Crystal, Symmetry, System, Functional, Remark, Result, experimental value
ZnSr₂S₃, Pnma, substitutional As on the S site, "r²SCAN, against HSE06's band edges", -, "defect's donor level, below the conduction-band bottom 2.60 eV; defect's acceptor level, above the valence-band top 1.51 eV; defect's deepest level, from the nearer band edge 1.51 eV", -
Bi₂Rh₃La₂, I2₁3, -, r2SCAN meta-GGA, -, net moment 0.00 μB per atom, -
GeSi2H, P-3m1, -, HSE06 hybrid DFT, -, energy of formation 0.03 eV per atom, -
NiBaO₂, Cmcm, Br interstitial defect, r²SCAN+U, for that concentration alone, binding energy of one added Br atom -1.18 eV, -
TaMgLaCaO₆, P2₁, -, HSE06 hybrid DFT, -, calculated least direct gap 6.06 eV; calculated band gap with spin-orbit coupling 5.98 eV, -
Pd2AuBi, Fm-3m, -, HSE06 with spin-orbit coupling, -, narrowing of HSE06's band gap by spin-orbit coupling 0.00 eV, -
zabuyelite (dilithium carbonate), C2/c, -, HSE06 hybrid DFT, -, calculated least direct gap 7.33 eV, "optical gap = 7.5 eV (roughly, between 7.1 and 7.6 eV by the onset's assumed shape, at 295 K, by reflection electron energy loss spectroscopy)"
HoNd₃O₆, R3̄, -, "the study of doping limits (r²SCAN, against HSE06's band edges)", -, n-type doping limit below the conduction-band bottom 0.10 eV; p-type doping limit above the valence-band top 0.63 eV, -
FeMn₂Si, F4̄3m, "double counting: fixed, kelvin: 600", "r²SCAN+DMFT at 600 K with a fixed double counting, paramagnetic", -, paramagnet's gap by DMFT 0.0 eV, -
Fe₄Mn₅O₁₂, P1̄, -, r²SCAN+U, -, largest atomic moment 3.98 μB; magnetisation 0.15 T; lead of parallel spins over the best other order -130 meV per magnetic atom, -
BeCdSi2As4, I-4, -, evGW0 from r²SCAN, -, least direct gap by evGW0 2.10 eV, -
InHgCuTe₃, C222₁, -, HSE06 hybrid DFT, -, calculated band gap 0.64 eV, -
Ti3NbAl2, P-3m1, (02-21) surface, r2SCAN meta-GGA, -, surface energy 2.39 J/m², -
In3SnO6, R-3, -, r2SCAN meta-GGA, -, shear modulus 52 GPa; Young's modulus 139 GPa, -
(101̄0)-oriented Fe₂W surface, P6₃/mmc, -, r2SCAN meta-GGA, -, surface energy 2.95 J/m², -
In₃Te₄, P3̄m1, -, r²SCAN+rVV10, -, density 5.72 g/cm³; energy above competing phases 80 meV/atom; cohesive energy 2.91 eV/atom; states at Fermi level 0.56 per eV per atom, -